First-principles data

Al3InPAs3 in Pmm2, uniaxial [010] strain of -3%, laterally clamped | r2SCAN (remark: without LO-TO splitting) | highest-frequency Γ mode without LO–TO splitting 436 cm⁻¹
Zn2Ag2Eu in I4/mmm, using the CaAg2Zn2 cell parameters | PBEsol (remark: without LO-TO splitting) | highest-frequency Γ mode without LO–TO splitting 214 cm⁻¹
B2 iron monosilicide, biaxially strained by -1% in the (110) plane | PBEsol (remark: without LO-TO splitting) | highest-frequency Γ mode without LO–TO splitting 358 cm⁻¹ [experiment: unstrained FeSi (cubic B20, P213): highest zone-centre phonon 436 cm⁻¹ (Raman scattering)]
CsCl-type barium telluride, 1.5 GPa | r2SCAN (remark: without LO-TO splitting) | highest-frequency Γ mode without LO–TO splitting 78 cm⁻¹